Computed values

PBEsol gives CuP2 [P21/c, #14] (+2.4% [010] uniaxial strain) a volume per atom of 15.7 Å³ per atom. Experimentally, unstrained CuP2 (P21/c) has a volume of 16.14 Å³/atom (diffraction).

PET-OMat-S+D3(BJ) (machine-learned potential) gives KHF2 [I4/mcm, #140] (+0.75% [100] uniaxial strain) a volume per atom of 13.7 Å³ per atom. As measured, unstrained KHF2 (I4/mcm) has a volume of 13.68 Å³/atom (diffraction).

r2SCAN predicts that Ga2NP [P3m1, #156] has a crystallographic density Dx of 4.898 g/cc, a mean NN distance of 2.070 angstrom, an a-axis length of 3.517 angstrom, a cell length c of 5.838 angstrom and a mean distance between the Ga site and its first-shell neighbors of 2.068 angstrom.

PBE predicts that Ba2Mn3Ge [Pmc21, #26] has an a-axis length of 4.135 angstrom, a lattice constant b of 10.07 angstrom and a cell length c of 8.020 angstrom.

MS2 predicts that ordered Ta0.5Nb0.5N [P-6m2, #187] (P = 12 GPa) has a Fermi velocity averaged over the Fermi surface of 4.822 10⁵ m/s.

PBE predicts that GaSb3N4 [P-43m, #215] has a theoretical bandgap energy of 0.00 eV.

PBE predicts that an isolated sheet of HfZrO3Te (uniaxial ε = +2% along the shortest lattice translation) (remark: doubtful) has an ionisation energy of 5.05 eV.

SevenNet-0 (machine-learned potential) predicts that K2MgH4 [I4/mmm] (+2.4% biaxial strain in the (001) plane) has a volume per atom of 16.4 Å³ per atom. As measured, unstrained K2MgH4 (I4/mmm) has a volume of 15.82 Å³/atom (diffraction).

HSE06@PBE predicts that GaAlAs2 [Cm] (-0.8% biaxial strain in the (100) plane) has a theoretical bandgap energy of 1.72 eV.

PET-OMAD-S (machine-learned potential) predicts that ordered Hf0.25Zr0.75N [Pm-3m, #221] has a ΔEf of -1.97 eV atom⁻¹.

LDA gives ZrSi2O6 [C222, #21] a theoretical min. direct gap of 5.056 eV.

LDA (VWN) gives GdRuNiSi2 [I-4m2, #119] (+0.75% [001] uniaxial strain) a magnetic moment per atom of 1.41 Bohr magnetons per atom.

PBEsol predicts that CaCuOS [Pmmm] has a Fermi velocity averaged over the Fermi surface of 5.678 10⁵ m/s.

PBEsol gives Na3AsSe4 [I-43m, #217] a ΔEf of -0.68 eV atom⁻¹.

PBE gives an isolated sheet of SnNiBr4 a magnetic moment per atom of 0.33 Bohr magnetons per atom.

MACE-MPA-0 (machine-learned potential) gives Hf2CSi [R-3m, #166] a volume per atom of 15.6 Å³ per atom.

PBEsol gives InAl2Sb2As [P3m1] a crystallographic density Dx of 4.666 g/cc, a mean NN distance of 2.592 angstrom, an a-axis length of 4.346 angstrom, a cell length c of 10.60 angstrom and an average Sb-site bond length (4 nearest neighbors) of 2.684 angstrom.

HSE06@PBE predicts that ZnSiO3 [R32, #155] ((0001)-plane biaxial strain: +2%, cell clamped out of plane) has a theoretical min. direct gap of 5.323 eV.

PBE+D3(BJ) predicts that HgZn3Se2Te2 [Pmm2] (+1% biaxial strain in the (001) plane) has a volume per atom of 27.2 Å³ per atom.

PBE predicts that ordered Zr0.5Ti0.5S2 [P4/nbm, #125] has a theoretical bandgap energy of 0.29 eV.

SevenNet-0 (machine-learned potential) gives SiC3 [R3m, #160] (biaxially strained by +1.5% in the (0001) plane) a strain energy of 7.420 meV/atom and an average of the two in-plane principal stresses (tension taken as positive) of 9.662 GPa.

SevenNet-0 (machine-learned potential) predicts that ScBa2TaO6 [P4/mmm] (P4/mmm order with 67% unlike pairs) has a volume per atom of 14.4 Å³ per atom.

PBEsol+D3 gives Al2CS [P3m1, #156] (biaxially strained by -2.4% in the (11-20) plane) a volume per atom of 14.7 Å³ per atom.

PBEsol predicts that ordered AlAs0.5Sb0.5 [R3m, #160] (+1% [11-20] uniaxial strain) has a strain energy of 0.678 meV/atom and a σ_uniaxial (tensile > 0) of 0.852 GPa.